Computed values

We ran OFR2 on ZrAgGe₂ (P4/nmm, no. 129) (remark: doubtful) and found that its DOS within ~0.2 eV of E_F is 0.449 states/eV per atom.

We ran r²SCAN+D3(BJ)-ATM on spinel MgV₂O₄ (Fd3̄m, no. 227) (+3% biaxial strain in the (001) plane, other dimensions held) (remark: not the ground state) and found that its DOS within ~0.4 eV of E_F is 0.489 states/eV per atom, its electron spin polarization in an energy window around E_F is 99.94 %, its max. atomic spin moment m_s is 1.673 μ_B, its strain energy per atom is 21.18 meV atom⁻¹ and its ⟨σ_∥⟩ (tension positive) is 9.953 GPa. Measurements on MgV2O4 (Fd-3m) find an ordered moment of 0.47 μB (for V, the component along c, at a low temperature, by neutron diffraction, on a single crystal).

We ran HSE06+BSE on RbKZn₂F₆ (Fm3̄m, no. 225) and found that its electron–hole binding energy of the lowest direct excitonic state is 1.081 eV and its 589 nm refractive index with excitonic contributions included is 1.574.

We ran r2SCAN on pyrite-type tin dioxide (Pa3̄, no. 205) (+1% uniaxial strain along [111]) (remark: without LO-TO splitting) and found that its highest-frequency Γ mode without LO–TO splitting is 652 cm⁻¹. Experimentally, unstrained SnO2 (rutile, P42/mnm) has a highest zone-centre phonon of 782 cm⁻¹ (single crystal, B2g, Raman active).

We ran PET-OMAD-S (machine-learned potential) on CsLiS (P-6m2) and found that its ΔH_f is -1.17 eV atom⁻¹.

We ran HSE06+D3 on BSH (P2₁/m, no. 11) (on the lattice of BSF) and found that its calculated minimum direct band gap is 4.591 eV.

When MgZnGeSe3S (P1) is calculated with HSE06 (remark: doubtful: it includes the strain energy of another functional's geometry), the energy of mixing ΔE_mix (reference states: MgZnGeS₄ and MgZnGeSe₄, both in space group I4̄) is 3.177 meV atom⁻¹.

When Hg₂Cd₃S₂Te₃ (Imm2, no. 44) is calculated with PBEsol, the ΔH_f is -0.34 eV atom⁻¹.